Formula & Space group & System & experimental value & Functional & Remark & Result \\
\hline
Ge$_{5}$Si$_{2}$Sn$_{5}$ & Pm & Sb on the Ge site ($\mathrm{Sb_{Ge}}$) (next to 2 Ge and 2 Sn), substituted fraction x = 1/10 & - & DFT-LDA & doubtful: it includes the strain energy of another functional's geometry & substitutional energy 0.42 eV \\
CoCu$_{2}$Ni$_{3}$ & - & (0001) slab, thickness of about 12 Å, with substitution of the outermost Ni by Pt & - & r²SCAN & - & mean density of states in a window of roughly ±0.2 eV centred on E$_{F}$ 0.706 states/eV per atom; largest on-site spin moment 2.007 Bohr magnetons \\
Cu$_{3}$GaGe$_{4}$Y$_{2}$ & P$\bar{4}$m2 & neutral antisite Ge on the Cu sublattice ($\mathrm{Ge_{Cu}}$) (4-fold site), supercell size: 30 atoms & - & HSE12s & - & mean density of states in a window of roughly ±0.4 eV centred on E$_{F}$ 0.251 states/eV per atom \\
Fe$_{4}$Ti$_{3}$V & P4/mmm & (110) face, film 4.1 angstroms in thickness & - & GGA-PBEsol & - & work function φ 4.38 eV \\
Co$_{4}$Cu & R$\bar{3}$m & (10$\bar{1}$1) face, film 8.5 angstroms in thickness & - & GGA-PBEsol & - & mean density of states in a window of roughly ±0.2 eV centred on E$_{F}$ 1.008 states/eV per atom; DOS spin polarization near E$_{F}$ -69.42 %; largest on-site spin moment 1.882 Bohr magnetons \\
C$_{3}$Si$_{4}$Sn$_{3}$ & P1 & - & - & PBEsol+D3(BJ) & - & mean density of states in a window of roughly ±0.4 eV centred on E$_{F}$ 0.205 states/eV per atom \\
VW$_{8}$ & I4/mmm & (100) face, film 18.8 angstroms in thickness & - & r2SCAN+rVV10 & - & mean density of states in a window of roughly ±0.2 eV centred on E$_{F}$ 0.578 states/eV per atom \\
monoclinic HfO2 & P21/c & (110) surface, 3.6 Å film & bulk HfO2 (monoclinic, P21/c): smallest direct gap = 5.61 eV (powder, 300 K, diffuse reflectance) & GGA-PBEsol & - & computed minimum direct band gap 4.058 eV \\
K2NaNbO4 & I-4 & - & - & GGA-PBEsol & - & incompressibility 32 GPa \\
TaV3Co2 & Fmm2 & - & - & MACE-MPA-0 (machine-learned potential) & - & isotropic shear modulus μ (Hill approximation) 37.62 GPa; VRH Young's modulus 104.9 GPa; frequency of the highest optical mode at Γ in the computed cell 223.1 cm^-1; ΔE$_{mix}$ vs. I4/mcm Ta$_{2}$Co and I4/mcm V$_{2}$Co 27.55 meV atom⁻¹; Poisson's ratio ν$_{H}$ in the Hill approximation 0.394; polycrystalline P-wave velocity 4.806 km/s \\
CoNi$_{4}$Pt$_{3}$ & Cm & - & - & GGA-PBEsol & - & mean density of states in a window of roughly ±0.4 eV centred on E$_{F}$ 1.351 states/eV per atom; DOS spin polarization near E$_{F}$ -48.89 %; largest on-site spin moment 1.896 Bohr magnetons \\
Cu2CoSnSe4 & I-42m & Bi substituting for Sn, 1 in 4 & - & r2SCAN+rVV10 & - & substitutional energy 0.94 eV \\
AsMgPPd$_{5}$Y & P4mm & - & - & GGA-PBEsol & - & mean density of states in a window of roughly ±0.4 eV centred on E$_{F}$ 0.299 states/eV per atom; isotropic shear modulus μ (Hill approximation) 45.27 GPa; VRH Young's modulus 122.8 GPa; frequency of the highest optical mode at Γ in the computed cell 370.4 cm^-1; ΔE$_{mix}$ vs. P4/mmm MgYPd$_{5}$P$_{2}$ and P4/mmm MgYPd$_{5}$As$_{2}$ 3.169 meV atom⁻¹; Poisson's ratio ν$_{H}$ in the Hill approximation 0.356 \\
Cr$_{3}$V$_{4}$ & Cm & - & - & SevenNet-l3i5 (machine-learned potential) & - & isotropic shear modulus μ (Hill approximation) 49.93 GPa; VRH Young's modulus 139.2 GPa; Poisson's ratio ν$_{H}$ in the Hill approximation 0.394; polycrystalline P-wave velocity 6.459 km/s; v$_{t}$ (polycrystal) 2.703 km/s; Debye temperature from elastic constants 392.3 K \\
trinickel aluminide (Ni$_{3}$Al) & Pmmn & (001) face, film 12.8 angstroms in thickness & - & r²SCAN & - & surface formation energy 2.10 J/m2 \\
In2Te5(II) & C2/c & - & - & vdW-DF-cx & - & hole effective mass (harmonic mean over directions) 0.659 m_0 \\